Computed values

| formula | symmetry | system | measured | theory | result |
|---|---|---|---|---|---|
| InAl5AsSb5 | P3m1 | - | - | rev-vdW-DF2 | calculated smallest direct gap 0.449 eV |
| MgBe2Se3 | Cc | on the lattice of MgBe2S3 | - | r2SCAN | calculated smallest direct gap 3.117 eV |
| PbCd3S4 | Cm | - | - | mTASK | calculated smallest direct gap 3.365 eV |
| KAu2PSe4 | I222 | under 6 GPa | - | GW (G₀W₀@r2SCAN) | calculated smallest direct gap 0.731 eV |
| Ca2MgAsSb | Cmc2_1 | under 4 GPa | - | revM11 | calculated smallest direct gap 6.272 eV |
| N2O | Pnma | at 4 GPa | - | DD-RSH-CAM | calculated smallest direct gap 10.58 eV |
| Ga4GeSb2Se | I-42m | - | - | PBEsol0 | calculated smallest direct gap 1.285 eV |
| ordered Cs0.5K0.5Li2As0.5P0.5 | Pmm2 | - | - | HSE06 | calculated smallest direct gap 1.322 eV |
| MgAu2GeS2Se2 | C2 | - | - | HSE06 | calculated smallest direct gap 2.078 eV |
| Hf2PtS5Se | P3m1 | -1% uniaxial strain along [1-100] | - | HSE06+D3(BJ) | calculated smallest direct gap 2.020 eV; E_strain 1.028 meV per atom; σ_uniaxial (tensile > 0) -1.624 GPa |
| CsScGeBr6 | P312 | - | - | WC | calculated smallest direct gap 2.766 eV |
| Y2Se3 | P2_1/m | - | - | vdW-DF3-opt1 | calculated smallest direct gap 1.309 eV |
| LaCoH6 | R-3m | -1.5% biaxial strain in (0001), no Poisson relaxation | - | PBEsol | calculated smallest direct gap 1.702 eV |
| CsRbKSb | F-43m | - | - | HSEsol | calculated smallest direct gap 1.608 eV |
| LuNa2GaS4 | I-4 | - | - | HSE06 | calculated smallest direct gap 4.350 eV |
| RbPbSbCl6 | P312 | under 0.5 GPa | - | PBEsol | calculated smallest direct gap 2.913 eV |
| SrAcInO4 | I4mm | - | - | DD-RSH-CAM | calculated smallest direct gap 6.143 eV |
| SrAu2SiS3Se | P1 | - | - | HSE06 | calculated smallest direct gap 2.869 eV; hole effective mass (harmonic mean over directions) 0.591 m_0; polycrystalline shear modulus in the Voigt-Reuss-Hill approximation 8.72 GPa; polycrystalline Young's modulus (Hill) 22.99 GPa; Poisson's ratio νH in the Hill approximation 0.319; speed of sound (longitudinal, polycrystalline) 2.432 km s⁻¹ |
| FeRu3Ga12 | Amm2 | +1.2% biaxial strain in the (001) plane | - | GW (G₀W₀@r2SCAN) | calculated smallest direct gap 0.651 eV |
| ordered Mg0.75Zn0.25S0.75Se0.25 | P3m1 | - | - | LDA+SOC | calculated smallest direct gap 1.885 eV |
| Sr2ZnO2Br2 | C2/m | ε_biax = -0.5% in the (100) plane | - | B3LYP+SOC | calculated smallest direct gap 5.482 eV |
| Cs2SnCl2I2 | I4/mmm | +1.6% biaxial strain in (100), no Poisson relaxation | unstrained Cs2SnCl2I2 (I4/mmm): optical gap 2.62 eV | HISS+SOC | calculated smallest direct gap 2.176 eV; E_strain 2.205 meV per atom; mean biaxial stress (tension positive) 0.484 GPa |
| ordered Mg0.4Zn0.6Te | I-4m2 | +1.5% uniaxial deformation along [110] | - | HSE12s | calculated smallest direct gap 2.487 eV |
| 1T-SnSe2 | - | sheared by +1.12% between the [11-20] and [0001] axes | unstrained SnSe2 (CdI2 type, P-3m1): smallest direct gap 1.97 eV (single crystal, 77 K, allowed direct transitions, optical absorption edge) | SCAN0 | calculated smallest direct gap 2.779 eV |